Within LDA, CaSnS₂ in P4/nmm (started as P21/m) (remark: doubtful: it includes the strain energy of another functional's geometry) is found to have an energy of formation of -1.42 eV per atom.
Within PBEsol, ZrSn in Cmcm is found to have an energy of formation of -0.54 eV per atom.
Within v2-sregTM, Rb₂UBr₆ in Fm3̄m (remark: doubtful) is found to have a density of states within about 0.2 eV of the Fermi level of 1.026 states/eV per atom and a spin polarisation near the Fermi level of 100 %.
Within r²SCAN, Ba₃Bi₂O₇ in I4/mmm (+3% biaxial strain in the (001) plane) is found to have a volume of 18.4 Å³ per atom.
Within WC, HfCuIn in P6̄2m (+1.5% biaxial strain in the (0001) plane, other dimensions held) is found to have a density of states within about 0.2 eV of the Fermi level of 0.371 states/eV per atom.
Within MACE-MPA-0 (machine-learned potential), ZrPtIn in P6̄2m is found to have a shear modulus (Hill average) of 46.12 GPa, a Young's modulus (Hill average) of 123.7 GPa, an elastic constant C11 of 211.1 GPa, an elastic constant C12 of 115.6 GPa, an elastic constant C13 of 103.5 GPa and an elastic constant C33 of 136.7 GPa.
Within r²SCAN, LaPt₂Ga₂ in P4/nmm is found to have a volume of 19.5 Å³ per atom.
Within r²SCAN, 2H-tantalum diselenide in P6₃/mmc (-1.2% uniaxial strain along [1-100]) is found to have a density of states within about 0.2 eV of the Fermi level of 0.774 states/eV per atom.
ordered Sr₀.₅Ca₀.₅N₂ in C2 (at 8 GPa) was studied in r²SCAN, where its volume equals 12.8 Å³ per atom.
HfZrVS₆ in Cm (spins alternating (110) planes) was studied in rVV10, where its density equals 4.438 g/cm³ and its mean distance to the nearest neighbour equals 2.471 Å.
CuAu-I-type PtMn (+1.5% uniaxial strain along [100]) was studied in HISS, where its volume equals 15.5 Å³ per atom. Experimentally, unstrained PtMn (P4/mmm) has a volume of 14.66 Å³/atom (diffraction).
NaLiZnO₂ in P3m1 (-3.6% uniaxial strain along [0001]) was studied in HSE06, where its mean electron mass equals 0.32 electron masses.
Within HSE06, InGa₄P₂As₃ in Imm2 (-4.5% biaxial strain in the (001) plane) is found to have a computed smallest direct gap of 1.635 eV, an energy relative to the unstrained cell of 38.78 meV/atom and a mean in-plane stress, positive in tension of -6.575 GPa.
Within MEAM (force field), fcc Fe in Fm-3m (-1.5% uniaxial strain along [110], other dimensions held) is found to have an energy relative to the unstrained cell of -1.089 meV/atom and a uniaxial stress, positive in tension of 4.529 GPa.
KInP₂S₇ in C2 (at 1 GPa) was studied in r²SCANh, where its computed band gap equals 3.18 eV.
PtLi₇ in Fm3̄m (+2% biaxial strain in the (001) plane) was studied in MACE-MPA-0 (machine-learned potential), where its energy relative to the unstrained cell equals 0.346 meV/atom and its mean in-plane stress, positive in tension equals 0.135 GPa.
C₉H₅N in P1̄ was studied in HISS, where its computed band gap equals 4.19 eV.
Hf₂SnGeO₈ in I4̄m2 (+2.25% shear strain between [110] and [001]) was studied in PBEsol, where its computed band gap equals 3.13 eV.
SrMnAlIn₂ in P4/mmm was studied in HSE06 (remark: not the ground state; doubtful), where its density of states within about 0.2 eV of the Fermi level equals 0.181 states/eV per atom.
Within LDA, V₂Se₅ in Pmmn (remark: doubtful: it includes the strain energy of another functional's geometry) is found to have an energy of formation of -0.25 eV per atom.
Zn2SiO4 in I4/mmm was studied in PBEsol, where its lowest optical phonon at the zone centre (negative if imaginary) equals -180.7 cm⁻¹, its mean electronic relative permittivity equals 4.611, its long-wavelength refractive index (mean over directions) equals 2.147 and its birefringence (extraordinary less ordinary index) equals -0.050. Experimentally, Zn2SiO4 (willemite, R-3) has a refractive index of 1.691 (at 589 nm) and a size of the birefringence of 0.03 (at 589 nm).
Within PBEsol, PtIr₅Al₆ in Cmmm is found to have an energy of formation of -0.93 eV per atom.
Within OFR2, ZrAu3 in Pmmn (+3% biaxial strain in the (010) plane, other dimensions held) is found to have a density of states within about 0.2 eV of the Fermi level of 0.553 states/eV per atom.
C₄N₅S₃ in P1̄ (+1% uniaxial strain along [010]) was studied in HSE12, where its computed band gap equals 0.00 eV.